{"compound": "Mg4Sc4CoNi", "space_group": "Cmmm", "method": "LDA", "magnetic moment per atom [μB per atom]": 0.03}
{"compound": "Fe2CoSn", "space_group": "F-43m", "method": "revTPSS", "magnetic moment per atom [μB per atom]": 1.34}
{"compound": "Ba2CrNbO6", "space_group": "Fm-3m", "method": "rev-vdW-DF2", "remark": "not the ground state", "magnetic moment per atom [μB per atom]": 0.30}
{"compound": "SrRuFeB2", "space_group": "I-4m2", "method": "LDA", "magnetic moment per atom [μB per atom]": 0.24}
{"compound": "CuAgCoBr4", "space_group": "I-4", "system": "+3% uniaxial strain along [110]", "method": "LDA", "magnetic moment per atom [μB per atom]": 0.43}
{"compound": "Heusler MnCo2Si", "space_group": "Fm-3m", "system": "+4.5% biaxial strain in the (110) plane", "method": "PBEsol", "magnetic moment per atom [μB per atom]": 1.25, "measured": "unstrained MnCo2Si (Heusler L2_1, Fm-3m): saturation moment per atom 1.25 μB (low temperature magnetometry)"}
{"compound": "CuNiO2", "space_group": "C2/m", "system": "+1% biaxial strain in the (001) plane, other dimensions held", "method": "PBEsol", "magnetic moment per atom [μB per atom]": 0.25}
{"compound": "B2 NiMn", "space_group": "Pm-3m", "method": "r2SCAN+rVV10", "magnetic moment per atom [μB per atom]": 2.38}
{"compound": "Mn3Pt", "space_group": "Pm-3m", "system": "+1% biaxial strain in the (110) plane", "method": "MVS", "magnetic moment per atom [μB per atom]": 2.75}
{"compound": "MnGa", "space_group": "P213", "system": "at 15 GPa", "method": "SOGGA", "magnetic moment per atom [μB per atom]": 0.81}
{"compound": "WCrO4", "space_group": "Immm", "method": "PBEsol", "magnetic moment per atom [μB per atom]": 0.00}
{"compound": "iron(III) vanadate", "space_group": "F222", "system": "on the lattice of FeNbO4", "method": "r²SCAN", "magnetic moment per atom [μB per atom]": 0.00}
{"compound": "LuFeNO", "space_group": "P4/mmm", "method": "PBEsol", "magnetic moment per atom [μB per atom]": 0.95}
{"compound": "WV3S8", "space_group": "P-6m2", "system": "on the lattice of WMo3S8", "method": "HLE17", "magnetic moment per atom [μB per atom]": 0.25}
{"compound": "Re3S3SeTe2", "space_group": "Cm", "method": "PBEsol", "magnetic moment per atom [μB per atom]": 0.10}
{"compound": "gadolinium disilicate", "space_group": "C2/m", "system": "+0.75% biaxial strain in the (100) plane", "method": "HSE06", "magnetic moment per atom [μB per atom]": 1.27}
{"compound": "RuNO2F6", "space_group": "Cmmm", "system": "at 6 GPa", "method": "PBEsol+SOC", "magnetic moment per atom [μB per atom]": 0.30}
{"compound": "ZrCo2In", "space_group": "Immm", "method": "r²SCAN", "magnetic moment per atom [μB per atom]": 0.30}
{"compound": "Cs2KRuH6", "space_group": "Fm-3m", "method": "r²SCAN", "magnetic moment per atom [μB per atom]": 0.10}
{"compound": "CaRuNiO6", "space_group": "P312", "system": "on the lattice of BaRuNiO6", "method": "LDA+U", "magnetic moment per atom [μB per atom]": 0.22}
{"compound": "chromium monocarbide", "space_group": "Fm-3m", "system": "-0.8% biaxial strain in the (110) plane", "method": "r²SCAN", "magnetic moment per atom [μB per atom]": 0.94}
{"compound": "CoSiSO2", "space_group": "Pmc21", "system": "at 4 GPa", "method": "AM05+U+SOC", "magnetic moment per atom [μB per atom]": 0.59}
{"compound": "CrS", "space_group": "P63/mmc", "system": "on the lattice of CrSe", "method": "BEEF-vdW", "magnetic moment per atom [μB per atom]": 2.00}
{"compound": "Cs2MnF5", "space_group": "P4/mmm", "method": "PBEsol+SOC", "magnetic moment per atom [μB per atom]": 0.00}
{"compound": "Fe3GaPb2", "space_group": "P6/mmm", "method": "PBEsol", "magnetic moment per atom [μB per atom]": 0.00}
{"compound": "YCo4Ga", "space_group": "F-43m", "system": "-3% uniaxial strain along [001]", "method": "r²SCAN", "magnetic moment per atom [μB per atom]": 1.06, "measured": "unstrained YCo4Ga (alloy, P6/mmm): saturation moment per atom 0.7167 μB (4 K, magnetisation to 9 T)"}
{"compound": "Fe2CoPtNi2", "space_group": "P4mm", "system": "-2.4% biaxial strain in the (110) plane", "method": "HISS", "remark": "doubtful: it relaxed to a cell whose proportions differ from the given one's by over 8%", "magnetic moment per atom [μB per atom]": 1.80}
{"compound": "Ba3Mn2S6", "space_group": "I4/mmm", "method": "r²SCAN", "magnetic moment per atom [μB per atom]": 0.75}
{"compound": "cubic Mn2FeGa", "method": "revTPSS", "magnetic moment per atom [μB per atom]": 1.73, "measured": "Mn2FeGa (tetragonal Heusler (D0_22-type), I4/mmm): saturation moment per atom 0.1775 μB (5 K, magnetometry)"}
{"compound": "Ni2CuGa", "space_group": "I-4m2", "system": "on the lattice of Ni2CuAl", "method": "r²SCAN", "magnetic moment per atom [μB per atom]": 0.00}
{"compound": "TiCu", "space_group": "Pmmm", "system": "on the lattice of TiIr", "method": "PBEsol", "magnetic moment per atom [μB per atom]": 0.43}
{"compound": "Ca3FeCu2O6", "space_group": "C2/m", "method": "HSE12s", "magnetic moment per atom [μB per atom]": 0.50}